Simulation summary

Crystal, Space group, Case, Functional, Remark, Result, observed
Ba2MgCrO6, Fm-3m, -, PBEsol, -, volume 12.2 Å³/atom, -
orthorhombic KCd2InSe2S2, No. 42, -, evGW0@r2SCAN, -, calculated band gap 2.21 eV, -
O3-lithium cobaltate, -, -, PBEsol, -, calculated smallest direct gap 1.031 eV, -
rhombohedral ordered In0.6Ga0.4P0.6Sb0.4, No. 160, -, MACE-MPA-0 (machine-learned potential), without LO-TO splitting, highest zone-center phonon 329 cm-1, -
tetragonal PtPdAgGa, No. 99, -, r2SCAN, -, calculated band gap 0.00 eV, -
MgHgSn2As3P, P1, +0.75% biaxial strain in the (001) plane, PET-OMat-S (machine-learned potential), without LO-TO splitting, highest zone-center phonon 321 cm-1, -
orthorhombic tin(IV) selenide, No. 20, -, HSE06, -, calculated smallest direct gap 1.867 eV, "SnSe2 (CdI2 type (C6), P-3m1): smallest direct gap 1.62 eV (direct transition, optical absorption)"
AgAl4, I4/m, -, HSE06, -, calculated band gap 0.00 eV, -
monoclinic ordered VS1.5Se0.5, No. 6, -, PBEsol+SOC, -, "density of states within about 0.2 eV of the Fermi level 0.578 states/eV per atom; largest spin moment on one atom 0.705 μB; largest orbital moment on one atom, in size 0.001 μB", -
monoclinic Mg2ZrO4, No. 12, -, r2SCAN+D3(BJ)-ATM, doubtful: it includes the strain energy of another functional's geometry, formation energy -3.23 eV/atom, -
ScBi3Se2Te4, Pm, -, HSE06+D3(BJ), -, calculated band gap 1.01 eV, -
monoclinic trizinc dinitride, No. 12, -, HSE06, doubtful, calculated band gap 0.31 eV, "Zn3N2 (cubic anti-bixbyite, Ia-3): optical gap 1.31 eV (film, optical transmittance and reflectance)"